Computed values

## Ag<sub>2</sub>Zn<sub>2</sub>SiO<sub>5</sub> (space group C2, monoclinic)
DFT-r2SCAN results
bulk modulus K: 112 GPa

## Zn<sub>10</sub>Ni<sub>3</sub>O<sub>16</sub> (space group P2/m, monoclinic)
r²SCAN+U results
bulk modulus K: 147 GPa

## Hf<sub>3</sub>C<sub>2</sub>O (space group P-3m1, trigonal)
DFT-r2SCAN results
bulk modulus K: 223 GPa

## LiAuTl (space group P6<sub>3</sub>/mmc, hexagonal)
DFT-r2SCAN results
bulk modulus K: 54 GPa

## RbNbO<sub>3</sub> (space group P4mm, tetragonal)
DFT-r2SCAN results
bulk modulus K: 62 GPa

## Er<sub>2</sub>SnS<sub>5</sub> (space group Imm2, orthorhombic)
DFT-r2SCAN results
bulk modulus K: 46 GPa

## Ti<sub>3</sub>Ru<sub>2</sub>OsP<sub>3</sub> (space group Amm2, orthorhombic)
r²SCAN+rVV10 results
bulk modulus K: 248 GPa

## GaCr(BO<sub>3</sub>)<sub>2</sub> (space group R-3, rhombohedral)
r²SCAN+U results
bulk modulus K: 215 GPa

## GaAlGeSiAs2 (space group P3m1)
r²SCAN+rVV10 results
bulk modulus K: 78 GPa

## GaSi<sub>2</sub>AsTe<sub>6</sub> (space group R3, rhombohedral)
r²SCAN+rVV10 results
bulk modulus K: 29 GPa

## ordered In<sub>0.75</sub>Al<sub>0.25</sub>N (space group I-42m, tetragonal)
r²SCAN+rVV10 results
bulk modulus K: 160 GPa

## Ba<sub>2</sub>CuTaO<sub>6</sub> (space group Fm-3m, cubic)
r²SCAN+U results
bulk modulus K: 150 GPa

## Y<sub>2</sub>InZrN<sub>2</sub> (space group P6<sub>3</sub>/mmc, hexagonal)
DFT-PBEsol results
bulk modulus K: 124 GPa

## MgTi<sub>2</sub>WN<sub>4</sub> (space group P6<sub>3</sub>/mmc, hexagonal)
DFT-PBEsol results
bulk modulus K: 265 GPa

## MgGeTeO<sub>6</sub> (space group P312, trigonal)
DFT-r2SCAN results
bulk modulus K: 138 GPa

## SrBeSi (space group P6<sub>3</sub>/mmc, hexagonal)
DFT-r2SCAN results
bulk modulus K: 59 GPa

## BiMnSnO<sub>5</sub> (space group Pbam, orthorhombic)
r²SCAN+U results
bulk modulus K: 108 GPa

## Au<sub>3</sub>Si<sub>4</sub>P<sub>4</sub>H (space group P6<sub>3</sub>mc, hexagonal)
DFT-r2SCAN results
bulk modulus K: 61 GPa

## RhTa<sub>13</sub>O<sub>34</sub> (space group P-1, triclinic)
r²SCAN+rVV10 results
bulk modulus K: 149 GPa

## MgHfO<sub>2</sub> (space group P6<sub>3</sub>/mmc, hexagonal)
DFT-PBEsol results
bulk modulus K: 192 GPa

## senarmontite (Sb<sub>2</sub>O<sub>3</sub>)
r²SCAN+rVV10 results
bulk modulus K: 25 GPa
experiment: bulk modulus = 20 GPa (powder, X-ray diffraction in a diamond anvil cell)

## TiNb<sub>2</sub>AlB<sub>8</sub> (space group P6/mmm, hexagonal)
DFT-r2SCAN results
bulk modulus K: 251 GPa

## GaMo<sub>2</sub>O<sub>6</sub> (space group Pc, monoclinic)
r²SCAN+U results
bulk modulus K: 234 GPa

## Li<sub>16</sub>Cu<sub>32</sub>GaGe<sub>3</sub>Si<sub>12</sub> (space group Im-3m, cubic)
DFT-PBEsol results
bulk modulus K: 116 GPa